DFT results

compound	space group	system	theory	result	observed
InB3P4	P-43m	-	WC	frequency of the lowest Γ-point optical mode (negative values denote imaginary frequencies) 130.1 1/cm	-
trigonal Zn2NI	P3m1, no. 156	-	PBE+D3(BJ)	frequency of the lowest Γ-point optical mode (negative values denote imaginary frequencies) 60.35 1/cm	-
L12 Ir3Pa	-	-	r2SCAN meta-GGA	frequency of the lowest Γ-point optical mode (negative values denote imaginary frequencies) 127.3 1/cm	-
rhombohedral MoSTe	R3m, no. 160	under 1 GPa pressure	PBE+D3(BJ)	frequency of the lowest Γ-point optical mode (negative values denote imaginary frequencies) 162.4 1/cm	-
HfPtSi	F-43m	-	DFT-LDA	frequency of the lowest Γ-point optical mode (negative values denote imaginary frequencies) 189.3 1/cm	-
B2 LaMg	Pm-3m	-1% biaxial strain in the (110) plane	PET-OMAD-S (machine-learned potential)	frequency of the lowest Γ-point optical mode (negative values denote imaginary frequencies) 189.7 1/cm	-
monoclinic SnTi2WS8	C2/m, no. 12	-	GFN1-xTB (tight binding)	frequency of the lowest Γ-point optical mode (negative values denote imaginary frequencies) -84.61 1/cm	-
B1 LiCl	-	+4.5% (110) biaxial strain, out-of-plane dimension fixed	r2SCAN meta-GGA	frequency of the lowest Γ-point optical mode (negative values denote imaginary frequencies) 87.55 1/cm; relative permittivity ε_r (electronic contribution, averaged over directions) 2.722; long-wavelength refractive index n_∞ averaged over polarisation directions 1.650	unstrained LiCl (Fm-3m): refractive index 1.662 (at 589.3 nm, immersion method); unstrained LiCl (NaCl type, Fm-3m): electronic permittivity 2.7 (infrared reflectivity oscillator fit)